Computed values

We ran HSE06 on r2SCAN geometries on an In atom (bonded to 6 O at 2.10 to 2.25 Å) in a-In-Zn-O (cation ratio In:Zn = 5:1) (quenched sample no. 4, free of defects) (remark: such values missed their lab check, which had only other elements; a learned potential made the glass) and found that its C_Q (e²qQ/h) of ¹¹⁵In is -148 MHz.
When an Al–O defect pair (Al_{Si}–Oᵢ) in 4H-carborundum (4H polytype, charge state +1, point group Cs) is calculated with PBEsol at r2SCAN's lattice, the d(O–C) at the defect is 1.334 Å and the d(Al–O) at the defect is 1.905 Å.
We ran LDA on a (100)-oriented anatase TiO₂/SnO₂ superlattice (2 and 1 cation planes in turn, stress-free, space group Imma, the ideal anatase cell's axes) (remark: the same calculation in r2SCAN+rVV10 missed its lab check) and found that its frequency of the soft mode polarized along a is 160 1/cm, its wavenumber of the soft transverse optical phonon polarised along b is 80 1/cm, its soft phonon frequency for polarization along c is 318 1/cm, its soft-mode fraction of the ionic dielectric constant along a is 0.11, its soft-mode dielectric strength normalised to the sum over all polar phonons (E ∥ b) is 0.11 and its soft-mode share of the c-axis lattice permittivity is 0.45.
We ran r2SCAN on Re_Zr in a-Cu₅₀Zr₅₀ (unweighted average over sites) (remark: a learned potential made the glass) and found that its Bader charge of Re is -1.24 e, its atomic volume of Re from Bader analysis is 23.8 Å^3, its μ(Re) is 0 μB and its shortest Re–X distance (X = any atom) is 2.72 Å.
We ran r2SCAN on the 12 Ga atoms in a-Ga-Zn-O (cation ratio Ga:Zn = 1:5) (quenched sample no. 6, free of defects) (remark: not checked against measurements; a learned potential made the glass) and found that its Ga 1s XPS binding energy shift from the all-Ga average (initial-state approximation, mean of the 8 sites coordinated to 4 O) is -0.06 eV and its Ga 1s XPS binding energy shift from the all-Ga average (initial-state approximation, mean of the 4 sites coordinated to 5 O) is 0.12 eV.
We ran PBEsol on HSE06 geometries on a S–Sn defect pair (S_{O}–Sn_{Si}) in alpha-quartz silicon(IV) oxide (P3₂21, No. 154) (charge +1, spin 1/2, about C1 symmetry, nucleus: O with 1 Si at 1.62 Å and 1 Sn at 1.91 Å, 3.04 Å from the atom with the most spin) and found that its a_iso(¹⁷O) is -6.28 MHz, its uniaxial hyperfine constant b of the oxygen-17 nucleus (A∥ = a + 2b) is -8.44 MHz, its nuclear quadrupole coupling constant of ¹⁷O is -5.41 MHz and its ∫(ρ↑ − ρ↓) dV over the atom's Voronoi cell is 0.051 electrons.
When a Ga atom (neighbours O at 1.83, 1.83, 1.85 and 1.86 Å; nearest metal Ga at 3.01 Å; 4.53 Å from the defect) at an O vacancy holding one H (charge 0; as H on metal; the missing O was bonded to 3 Ga; nearest metals Ga at 1.6 Å, Ga at 1.7 Å, Ga at 2.3 Å, Ga at 3.3 Å and Ga at 3.4 Å) in amorphous Ga-Zn oxide (Ga:Zn = 5:1) is calculated with LAK on r2SCAN geometries (remark: a learned potential made the glass; this form is never the stable one in HSE06), the spin-up minus spin-down s-electron count in the atomic PAW sphere is 0.002 electrons, the p-orbital spin population in the atom's PAW sphere is 0.002 electrons and the d-orbital spin population in the atom's PAW sphere is 0.000 electrons.
When Cl substituting for Si at the coincidence interface of tetragonal MoSi2(110) with TiN(001) (one solute atom per 1.06 nm², matched at 6:12 surface cells, rotated by 1.7°, TiN strained by 2.7% and -3.8%) is calculated with PBEsol (remark: the same calculation in r2SCAN missed its lab check; an idealized interface, with no sites tried inside the TiN), the Rice-Wang ΔW_sep per solute, solute retained on the cleaved MoSi₂ surface (< 0 embrittling) is -1.97 eV.
When the reaction Ir(EtCp)(cod)* + O* → Ir(EtCp)* + cyclo[CH(O)CH2CH2CHCHCH2CH2CH]* on Ir(211) (cod: 1,5-cyclooctadiene) is calculated with harmonic transition-state theory on rev-vdW-DF2 (remark: this method missed its lab check on barriers; an adsorbate's ring lies on the surface, and has nearly left its metal; the barrier may be far too high, as the path may not begin at the reactant's lowest pose; only an estimate, as no saddle converged), the log10 of the forward rate coefficient in s⁻¹ per surface site at 200 °C, for unit coverages of the reactants is -14.8, the log10 of the forward rate coefficient in s⁻¹ per surface site at 300 °C, for unit coverages of the reactants is -9.6, the log10 of the forward rate coefficient in s⁻¹ per surface site at 400 °C, for unit coverages of the reactants is -5.9 and the log10 of the reverse rate constant in s⁻¹ at 300 °C, per site at unit coverages is -15.3.
When a Si–H defect pair (Si_{Hf}–Hᵢ) in hafnium(IV) silicate (I4₁/amd, No. 141) (most stable configuration of each charge state) is calculated with HSE06 (remark: not checked against measurements), the (2+/+) level relative to the valence band maximum is 0.34 eV, the pressure dependence of the (+2/+1) level above EV, d(ET − EV)/dP is -10 meV/GPa and the pressure coefficient of EC − ε(+2/+1) is 34 meV/GPa.
When an O vacancy with added F near the interface of amorphous Al2O3 on bixbyite In2O3(001) (1.9 Å into the amorphous Al2O3 from interface 1) is calculated with HSE06 (remark: one site in one model; includes a wider rearrangement of the stack; a lower structure may be missing; not checked against measurements), the binding energy (positive if bound) relative to interstitial F 5.2 Å into the amorphous Al2O3 (Fermi level at the VBM of bixbyite In2O3) is 1.05 eV.
When the band of the in-plane vibration of H bonded to three Rh (the lower in wavenumber of 2 such; one mode per cell) at the reacting site before the step Et* + H* → C2H6 (earlier: C2H6 dissociates at a bond to H) on bare Rh(111) surface (A_cell = 1.0 nm²) is calculated with rev-vdW-DF2 (remark: such values missed their lab check in r2SCAN+rVV10), the band position (harmonic approximation) is 710 1/cm.
When an interstitial N2 molecule in amorphous In-Ga oxide (In:Ga = 1:5) (mean over sites beside voids) is calculated with r2SCAN (remark: a learned potential made the glass; not checked against measurements; a lower hop is often missed; one hop doesn't show how mobile it is), the smallest site-to-site hopping barrier of N₂ (one hop, charge 0) is 1.97 eV.
When gaseous La(OEt)3 (name: triethoxolanthanum) is calculated with binary-encounter-Bethe (BEB) theory on G0W0 levels//ωB97X-D3(BJ) (remark: not checked against measurements), the total electron ionization cross section at 70 eV is 30.2 Å², the total electron ionization cross section at 100 eV is 29.6 Å², the total electron ionization cross section at 200 eV is 23.7 Å², the total electron ionization cross section at 500 eV is 14.0 Å² and the total electron ionization cross section at 1000 eV is 8.52 Å².
When an ordered monolayer of the alkyne C8H6 (R-C≡CH → RCC* + ½ H2, R = phenyl) on pristine Ag(111) (packing density 4.63 molecules/nm², 2 per supercell) is calculated with optB88-vdW on rev-vdW-DF2 geometries (remark: not checked against measurements), the monolayer formation energy per molecule from the uncoated substrate and the vapor (negative values favorable) is -0.57 eV.
When anatase TiO2 with 1 Nd for Ti and 1 interstitial H in 16 formula units (lowest arrangement found, stress-free, space group Pm, the ideal anatase cell's axes a ≤ b, single domain at 0 K and fixed strain) is calculated with PBEsol (remark: the same calculation in r2SCAN+rVV10 missed its lab check), the isotropic average of the static dielectric tensor is 45.2, the zero-frequency relative permittivity along a is 50.6, the static dielectric constant along b is 57.8 and the static dielectric tensor component εcc is 27.4.
We ran PBEsol on HSE06 geometries on a C–Li defect pair (C_{N}–Li_{Al}) in w-aluminium nitride (charge 0, spin 1/2, about Cs symmetry, nucleus: Li with 3 N at 1.89 to 2.00 Å, part of the defect, 3.36 Å from the atom with the most spin) (remark: this charge is never the stable one) and found that its ⁷Li isotropic hyperfine coupling constant is 0.00 MHz, its dipolar HFCC A_dip of ⁷Li (A∥ = A_iso + 2A_dip) is 0.51 MHz, its nuclear quadrupole coupling constant of lithium-7 is -0.48 MHz and its ∫(ρ↑ − ρ↓) dV over the atom's Voronoi cell is 0.000 electrons.
When titanium disilicide (P6₂22, No. 180) (C40-structured) is calculated with RPBE, the a-axis length is 4.756 Å and the unit-cell parameter c is 6.626 Å. As measured, TiSi2 (P6422) has a = 4.71, c = 6.53 Å (film, convergent-beam electron diffraction with pattern matching).
We ran G0W0@ωB97X-D3(BJ)//ωB97X-D3(BJ) on gaseous SeO2 (name: selenium dioxide) (remark: not checked against measurements) and found that its binding energy of the occupied level numbered 6 from the HOMO, degenerate sets counted once is 21.1 eV, its binding energy of the occupied level numbered 7 from the HOMO, degenerate sets counted once is 30.5 eV and its binding energy of the occupied level numbered 8 from the HOMO, degenerate sets counted once is 32.7 eV.
We ran r2SCAN+rVV10//rev-vdW-DF2 on the reaction Al(CH3CH(CH2)CH3)3Cl* + Cu* → Al(CH3CH(CH2)CH3)2Cl* + Cu(CH3CH(CH2)CH3)* on Al/Cu-terminated η2-CuAl(001) (axes b < c < a) (remark: the same calculation in rev-vdW-DF2 missed its lab check; only an estimate, as no saddle converged) and found that its Ea relative to separately adsorbed reactants is 0.57 eV.
We ran PBEsol on OsHfP (P6̄2m, No. 189) (remark: the lattice has imaginary phonons at 295 K in one or more functionals) and found that its a-axis length is 6.3617 Å and its unit-cell parameter c is 3.8082 Å. Experimentally, OsHfP (P-62m) has a = 6.417, c = 3.792 Å (ordered Fe2P type).
We ran HSE06-D3(BJ)//r2SCAN+rVV10 on the etch step (*Ge)2(*GeH)GeH + H2O(g) → (*Ge)2GeH(OH) + *GeH2 (H2O breaking the Ge-Ge dimer bond) on (2×1) Ge(100) with one hydrogen atom chemisorbed on each atom of the surface dimers (1.28 nm² slab model) (remark: not checked against measurements) and found that its E_ads of the reactant (negative if bound) is -0.24 eV.
We ran PBEsol (partly with r2SCAN force constants) + T-matrix on a substitutional B impurity at the Zn site in zinc telluride (F4̄3m, No. 216) (net charge +1 e) (remark: not checked against measurements; the defect's scattering is probably a little low; a charged defect's resonance can depend on the cell's size) and found that its lowest resonant phonon-scattering frequency, sharp or broad, from the scattering phase shifts is 2.5 THz.
When the gas-phase oxidative addition RhCl3 + N2H4 → Rh(NH2)2Cl3 is calculated with CCSD(T)//ωB97X-D3(BJ) (remark: the same calculation in ωB97M-V missed its lab check on transition metals' reaction enthalpies; a ground state's spin is unsure), the ΔHr(T = 298 K) is -178.5 kJ/mol.